First-principles data

Task: estimate the HSE12s result for CoMn₄Hf₅ [P4/mmm, no. 123] (remark: doubtful: it relaxed to a cell whose proportions differ from the given one's by over 8%).
Answer: calculated bandgap energy 0.00 eV

Q: What does r²SCAN give for BeZnGe2As4 [I-42m] (remark: doubtful: the gap is so narrow that the bands may be crossed or inverted)?
A: The calculated bandgap energy is 0.08 eV.

Q: What does HSE give for Ru₃VNbGe₂ [R3m, no. 160]?
A: The calculated bandgap energy is 0.69 eV.

Q: What does HSE give for AlTiN₂ [Cm, no. 8]?
A: The calculated bandgap energy is 0.00 eV.

Task: estimate the LDA result for Al₃GaP₄ [Pmm2, no. 25] (-0.75% biaxial strain parallel to (100)).
Answer: calculated bandgap energy 1.38 eV

Q: What does GGA-PBEsol give for Ni₅PdFe₂ [Pbam, no. 55] (+0.5% biaxial strain parallel to (001))?
A: The calculated bandgap energy is 0.00 eV.

Task: estimate the GW (G0W0@PBEsol) result for C₁₅H₁₀O₂ [P1̄, no. 2] (at 4.5 GPa).
Answer: calculated bandgap energy 2.82 eV

Task: estimate the WC result for CoFe₃Si₄ [R3, no. 146] (+3.6% biaxial strain parallel to (0001)).
Answer: calculated bandgap energy 0.00 eV

Q: What does GGA-PBEsol give for MoNb₂ZrC₄ [R3̄m, no. 166]?
A: The calculated bandgap energy is 0.00 eV.

Task: estimate the HSE result for scheelite-type CaMoO4 [I41/a] (at 4 GPa).
Answer: calculated bandgap energy 5.02 eV
As measured, CaMoO4 (I41/a) at ambient pressure has a band gap of 3.87 eV (powder, optical band gap).

Q: What does r²SCAN give for Re4CrSi3 [I4/mcm]?
A: The calculated bandgap energy is 0.00 eV.

Q: What does GGA-PBEsol give for Ti₃Hf₃CN₂ [P31m, no. 157]?
A: The calculated bandgap energy is 0.00 eV.